DFT (PBEsol) predicts that ZrHf3O8 [C222] (-1% biaxial strain in the (010) plane) has a m_e* of 0.62 m0. DFT (PBEsol) gives Ba2Ag2PBi [P-6m2] (-0.75% biaxial strain in the (11-20) plane) a strain perpendicular to the (11-20) plane of 0.546 %. DFT (PBEsol) predicts that Pd3Ni3GeSi2 [Pm] has a lattice constant a of 6.205 angstrom, a cell length b of 3.388 angstrom, a length of lattice vector c of 6.233 angstrom, a mass per unit volume of 9.046 g/cc, an average nearest-neighbor distance of 2.345 angstrom and a lattice parameter β (conventional cell) of 119.0 degrees. DFT (r2SCAN) predicts that Zr3GeO8 [Amm2] has a m_e* of 0.76 m0. DFT (PBE) gives In4ClBr3 [#65] (remark: doubtful) a m_e* of 0.17 m0. DFT (PBEsol) predicts that HfTi3Si4 [#47] ((010) plane strained biaxially by +0.5%) (remark: doubtful) has an E(ε) − E(0) of 0.581 meV per atom. DFT (PBEsol) predicts that GeSi3O8 [P2/m] (-1.6% uniaxial strain along [100]) has a hole eff. mass (directional harmonic avg.) of 1.248 m0, an E(ε) − E(0) of 2.014 meV per atom and a uniaxial stress (tension positive) of -4.548 GPa. DFT (PBEsol) gives tin monoxide [#225] an atomic volume of 15.9 A^3/atom. In experiments on SnO (P4/nmm), the volume is 18.13 Å³/atom (296 K, diffraction). DFT (PBE) predicts that B2 CoFe [Pm-3m] (-3% uniaxial strain along [110]) has a calculated bandgap of 0.00 eV. Experiment gives unstrained CoFe (phase not stated) a band gap of 0 eV (metallic, no gap). PET-OMat-S (machine-learned potential) gives B2 TiRu [Pm-3m] (+2.4% uniaxial strain along [110]) an E(ε) − E(0) of 6.485 meV per atom and a uniaxial stress (tension positive) of 5.889 GPa. PET-MAD-S 1.6 (machine-learned potential) gives CsGeClI2 [#123] a lowest q = 0 optical phonon frequency ν_opt (minus sign if imaginary) of -171.8 1/cm. SevenNet-l3i5 (machine-learned potential) predicts that LuCoGa5 [P4/mmm] has an atomic volume of 17.0 A^3/atom. r2SCAN+D3(BJ) gives arsenolite (arsenic trioxide) an atomic volume of 16.2 A^3/atom. Experiment gives it a volume of 16.98 Å³/atom (diffraction). DFT-LDA gives L10 AuAg [#123] ([100] axis strained uniaxially by -1.5%) a DOS within ~0.2 eV of E_F of 0.286 states/eV per atom and a mean Fermi speed of 12.39 10⁵ m/s. WC gives Ni2PCl [P-4m2] (+3% biaxial strain in the (001) plane) a calculated bandgap of 0.00 eV. PET-MAD-S 1.6 (machine-learned potential) predicts that B4SbAs3 [#215] has an atomic volume of 14.8 A^3/atom.